DFT results

In₃Se₂S [Cm, #8] | SevenNet-0+D3(BJ) (machine-learned potential) | ΔEf -0.53 eV/atom
marcasite-type OsP₂ | r2SCAN | ΔEf -0.61 eV/atom [measured: formation enthalpy = -31.5 kcal/mol (298 K)]
MgZnRh4O8 [F-43m] | r2SCAN (remark: doubtful: it includes the strain energy of another functional's geometry) | energy of mixing ΔE_mix (reference states: ZnRh₂O₄ and MgRh₂O₄, both in space group Fd-3m) -1.270 meV per atom
As₃SbSe₂Te₄ [Pm, #6] | PBEsol | unit cell dimension a 6.900 angstrom
TiSiC₂ [R3m, #160] | PBE | unit cell dimension a 3.196 angstrom | unit cell dimension c 16.12 angstrom
ordered Hf₀.₅Ti₀.₅N [Pmmm, #47], C-for-N substitution (next to 2 Hf and 4 Ti), +0.5% (100) biaxial strain ({110} of the parent cubic lattice), 1 out of 16 replaced | PBEsol | DOS near EF (about ±0.4 eV) 0.382 states/eV per atom
GeSi6C6Sn [Cm] | GFN1-xTB (tight binding) | DOS near EF (about ±0.4 eV) 0.070 states/eV per atom
(001) tetragonal rutile SnO₂ surface, thickness t = 6.4 Å | PBEsol | CBM depth below vacuum 6.11 eV [measured: SnO2 (P42/mnm): electron affinity = 4.3 eV]
ZnCdSi2O6 [Cm] | HSE06@PBE | calculated VBM–CBM gap 3.16 eV
ordered SnSe₀.₅Te₀.₅ [P4/mmm, #123] | HSE03 | calculated VBM–CBM gap 0.00 eV
AuPt, (110) film, about 8 Å thick, with Ti for the outermost Au | LDA | DOS near EF (about ±0.2 eV) 0.863 states/eV per atom
zinc-blende InP | PBEsol | electron effective mass 0.05 mₑ [measured: electron mass = 0.077 m_e (at Γ)]
Al5P2As3 [Cm] | PW91 (remark: doubtful: it includes the strain energy of another functional's geometry) | ΔEf -0.58 eV/atom
InGa2B3N3P3 [P31m] | PBEsol (remark: doubtful: it includes the strain energy of another functional's geometry) | ΔEf -0.36 eV/atom
(001) Ruddlesden-Popper Ba₂PbO₄ surface [I4/mmm, #139], thickness t = 13.4 Å | HSE06@PBE | calculated VBM–CBM gap 2.62 eV [measured: bulk Ba2PbO4 (tetragonal, I4/mmm): band gap = 1.7 eV (powder)]
ordered PdSe₁.₅S₀.₅ [P2₁, #4], Bi-for-Se substitution (site 3 of 3), x_Bi = 8.33% | rVV10 | DOS near EF (about ±0.4 eV) 0.564 states/eV per atom
Sr2TiSnO6 [I4/m], (100) surface, 11.2 Å film | PBEsol | CBM depth below vacuum 3.56 eV
CuPt-ordered GaAlAs2 [R3m], (11-20) surface, 6.1 Å film | MS2 (remark: doubtful: it includes the strain energy of another functional's geometry) | surface formation energy 0.84 J/m^2
MoCoSi [F-43m, #216] | PBEsol | DOS near EF (about ±0.2 eV) 1.330 states/eV per atom | mean Fermi speed 1.807 10⁵ m/s | spin polarization near the Fermi level 43.44 % | largest local magnetic moment (spin contribution) 0.399 μB
HfZrCN [P3m1, #156] | r2SCAN (remark: doubtful: it includes the strain energy of another functional's geometry) | ΔEf -1.42 eV/atom
(110) CoNiAl₂ surface [P4/mmm, #123], thickness t = 4.0 Å | PBE | DOS near EF (about ±0.2 eV) 0.805 states/eV per atom
ordered Al₀.₇₅Ga₀.₂₅N [P-43m, #215] | PET-OMAD-S (machine-learned potential) | volume 10.7 Å3/atom
Sn₂GeSe₆ [P-31m, #162], two-dimensional structure, layer count 2 | HSE06@PBE | IP 6.28 eV
SiGe [R-3m], (0001) surface, 19.2 Å film, hydrogen-capped | WC | CBM depth below vacuum 3.67 eV
A-La₂O₃, N-for-O substitution (6-fold site), doped at 1 in 18, biaxially strained by +1% in the (0001) plane | LDA (remark: doubtful) | total magnetic moment per cell 1 μB
Na₂Cu₂TeO₆ [C2/m, #12], neutral Cu-site vacancy, 33-atom simulation cell, with respect to the elemental phases | PBEsol | formation enthalpy 1.53 eV
PbWS₄ [I4₁/a, #88] | PET-MAD-S 1.6 (machine-learned potential) | volume 25.4 Å3/atom
AcH₂ [Fm-3m, #225], neutral Ac-site vacancy, 48-atom simulation cell, H-rich chemical potentials | PBEsol | formation enthalpy 1.48 eV
ordered Ge₀.₂₅Si₀.₇₅ [R3m, #160], Al-for-Ge substitution, 1-in-7 replacement | PBE | unit cell dimension a 3.908 angstrom | unit cell dimension c 19.29 angstrom | avg. dopant–NN distance (4 neighbors) 2.439 angstrom | volume change per atom 0.522 %
ordered Zr₀.₅Ti₀.₅O₂ [Pc, #7] | PBEsol | calculated lowest direct band-gap energy E_dir 2.965 eV [measured: Zr0.5Ti0.5O2 (alloy, Pbcn): band gap = 3.65 eV (diffuse reflectance at room temperature)]
Al₇P₆As [Cm, #8], neutral P-site vacancy (site 4 of 6), 42-atom simulation cell, with respect to the elemental phases | WC (remark: doubtful: it includes the strain energy of another functional's geometry) | formation enthalpy 4.12 eV
(101) Nb₄CoSi surface [P4/mcc, #124], thickness t = 3.9 Å | r2SCAN | DOS near EF (about ±0.2 eV) 0.981 states/eV per atom